trigonal Hg3SeTe2 (P3m1) / Stillinger-Weber (force field) / bulk elastic modulus: 45 GPa
trigonal ReWS3Te (P3m1), constrained to the VReS3Te lattice / vdW-DF-C09 / DOS near E_F (about ±0.2 eV): 0.459 states/eV per atom / highest spin moment of any atom: 0.000 μB
GeTe, sheet, -0.5% biaxial strain in its plane / DFT (PBEsol) / lowest q = 0 optical phonon frequency ν_opt (minus sign if imaginary): 48.74 1/cm
tetragonal Sn2HgPb2Te5 (P4mm), under an applied pressure of 2 GPa / r2SCAN meta-GGA / DOS near E_F (about ±0.2 eV): 0.264 states/eV per atom
Li2FCl (P4/mmm) / DFT (PBEsol) / m_e*: 0.53 m0
rhombohedral Al2Sc2Y3N7 (R3m) / PET-OMat-S (machine-learned potential) / G_Hill: 101.3 GPa / isotropic Young's modulus in the Voigt–Reuss–Hill (VRH) scheme: 255.5 GPa / C11: 323.2 GPa / C12: 124.9 GPa / C13: 79.86 GPa / C33: 388.0 GPa
Ga3AlSe6 (Cm) / RPBE+D3 / computed band gap: 0.81 eV
monoclinic CrTi2N3 (C2/m), [010]–[001] shear strain: +4.5% / vdW-DF-cx / DOS near E_F (about ±0.4 eV): 0.452 states/eV per atom / spin polarization near the Fermi level: -8.51 % / highest spin moment of any atom: 1.623 μB
cubic PtVTi2 (Fm-3m) / DFT (PBEsol) (remark: without LO-TO splitting) / ω_max(Γ): 261 1/cm
monoclinic MoW2Ge2Si4 (Cm) / DFT (PBEsol) / lattice parameter a: 8.565 Å / unit-cell edge length b: 3.232 Å / unit-cell parameter c: 9.719 Å / mass density: 9.616 g/cm^3 / mean nearest-neighbour (NN) spacing: 2.603 Å / cell angle beta (conventional cell): 112.2 deg
orthorhombic PtIrReV (Pmm2), -3% isotropic strain within the (001) plane / DFT (PBE) / first-shell Pt bond distance (max.): 2.833 Å / strain perpendicular to the (001) plane: 2.185 %
Al2Ga2N3As (Cm) / PET-OMAD-S (machine-learned potential) / E_f: -0.56 eV/atom
MgAl2SiO6 (P-3m1), +3% biaxial strain in the (0001) plane, other dimensions held / r²SCAN0 / computed band gap: 3.40 eV
sinoite (disilicon dinitride oxide), -1% isotropic strain within the (001) plane / DFT (PBE) / computed band gap: 5.37 eV
orthorhombic GeSiCSn (Pmm2) / DFT (PBEsol) / E_f: 0.41 eV/atom
rutile GeO2 (P42/mnm), +1.6% uniaxial strain along [100], other dimensions held / HSE06@PBE / computed minimum direct energy gap: 3.247 eV; vs lab value: unstrained GeO2 (rutile, P42/mnm): band gap 4.68 eV
wurtzite copper(I) chloride (P6_3mc) / PET-OMAD-S+D3(BJ) (machine-learned potential) (remark: without LO-TO splitting) / ω_max(Γ): 294 1/cm; vs lab value: CuCl (F-43m): highest zone-centre phonon 166 cm⁻¹ (4.2 K, inelastic neutron scattering)
trigonal MoWS4 (P-3m1) / HSE06@PBE / computed band gap: 1.28 eV; vs lab value: MoWS4 (alloy, P63/mmc): band gap 1.4 eV (photoluminescence at ambient conditions)
orthorhombic HfWSi2O8 (Imm2) / PET-OMat-S (machine-learned potential) / cell volume per atom: 10.3 Å3/atom
InGa3Al2N6 (Cm), +2% biaxial strain in the (001) plane / DFT (PBEsol) (remark: doubtful) / harmonic average of the effective mass of holes over crystal directions: 0.582 m0
Hf2NbTiO8 (P-42m), +1.5% biaxial strain in the (001) plane / DFT (PBEsol) (remark: doubtful: the cells may be in different spin or electronic states, so their differences needn't come from the stated change) / strain-induced change in total energy: 5.544 meV per atom / average in-plane normal stress (+ tensile, − compressive): 6.305 GPa
GaSc2BN4 (Pm) / DFT (PBEsol) / m_e*: 0.79 m0
trigonal Zr2VS3Se3 (P3m1) / PBE+D3(BJ) / E_f: -1.26 eV/atom
trigonal ZrHfBa2S6 (P-3m1) / DFT (PBEsol) / cell volume per atom: 24.4 Å3/atom